Calculated properties

At the PBEsol level, Ba₂Li₃Al (#8) shows a crystal density of 2.891 g/cm³, an average nearest-neighbour interatomic distance of 3.044 Å, a lattice parameter along the a axis of 11.52 Å, a length of lattice vector b of 5.304 Å, a c-axis lattice parameter of 8.350 Å and a β angle of the conventional unit cell of 133.5 °.
According to PBEsol, Sr₂ZnSbAs (#36) has a K0 of 38 GPa.
At the PET-OMat-S+D3(BJ) (machine-learned potential) level, AgAuS (P21/m) shows an atomic volume of 21.8 A^3/atom.
At the TASK level, rock-salt VC (Fm-3m) (+2.25% shear strain between [110] and [001]) shows an electronic DOS in a window of about ±0.2 eV centered on the Fermi energy of 0.503 states/eV per atom and a mean magnitude of the group velocity on the Fermi surface of 5.201 10⁵ m/s.
At the HSE06 level, BaRhGeSi₂ (#107) shows a computed energy band gap of 0.00 eV.
At the PBEsol level, TaVC (#8) shows a Debye temperature from elastic wave velocities of 506.1 K.
At the PBEsol level, Au₃Ag₂ (#12) (at 2 GPa) shows an atomic volume of 16.6 A^3/atom.
At the MS1 level, TiCo₃Al₂ (#123) shows a magnetic moment of 0.23 μ_B/atom.
According to PBEsol, geikielite (MgTiO₃) (remark: without LO-TO splitting) has an ω_max(Γ) of 702 cm⁻¹. In the lab, it shows a highest zone-centre phonon of 714 cm⁻¹ (powder, 293 K, Raman spectroscopy).
According to PBEsol, Y₂ZnPt₃ (#166) (constrained to the Y₂ZnNi₃ lattice) has an average nearest-neighbour interatomic distance of 2.651 Å and an average of the 6 shortest interatomic distances from the Pt site of 2.560 Å.
At the HSE06 level, Hf₆N₂O (#162) (remark: doubtful: it includes the strain energy of another functional's geometry) shows a ΔHf of -1.46 eV/atom.
According to r2SCAN, Pb₂MgSnS₄ (#10) has an average of the 6 shortest interatomic distances from the S site of 2.884 Å.
According to PBEsol, ordered Rb₀.₅K₁.₅S (#115) has a computed minimum vertical band gap of 2.255 eV.
At the LDA level, Co₂Ni₂GeSi (#99) shows a magnetic moment of 0.00 μ_B/atom.
According to HISS+SOC, In₂S₂Se (#9) has a computed energy band gap of 2.60 eV.
According to PBEsol, Ba₄PI₄Br (#12) ((100) plane strained biaxially by +1.6%) has a static dielectric constant ε0 of 10.0.
According to PET-MAD-S 1.6 (machine-learned potential), Sn₃Ge₈Si (#156) (sheared by +2.25% between the [11-20] and [0001] axes) has a strain energy of 1.096 meV atom⁻¹ and a τ of 0.616 GPa.
At the PBEsol level, TaGeSi (F222) shows an atomic volume of 15.1 A^3/atom.
At the PET-OMat-S (machine-learned potential) level, CoPd₇ (#225) (remark: without LO-TO splitting) shows an ω_max(Γ) of 229 cm⁻¹.
At the r2SCAN+D4+SOC level, AuCu₂PSe₄ (#121) (constrained to the AgCu₂PSe₄ lattice) (remark: doubtful: the gap is so narrow that the bands may be crossed or inverted) shows a computed minimum vertical band gap of 0.033 eV.
According to evGW@r2SCAN, ordered AlAs₀.₄Sb₀.₆ (#160) has a computed energy band gap of 1.73 eV.
According to PET-OMAD-S (machine-learned potential), Y₂AuCuGe₂ (#156) has an atomic volume of 19.3 A^3/atom.
At the WC level, NaInS₂ (#164) shows a harmonic average of the effective mass of holes over crystal directions of 0.662 m0, a polycrystalline shear modulus in the Voigt-Reuss-Hill approximation of 26.61 GPa, a modulus of elasticity (Hill average) of 67.64 GPa, a C11 of 101.2 GPa and a C12 of 39.64 GPa.
According to r2SCAN, half-Heusler MnCoTe ([111] axis strained uniaxially by +1.5%) has a minimum optical phonon frequency ω_min at the Γ point (imaginary modes negative) of 180.2 cm⁻¹.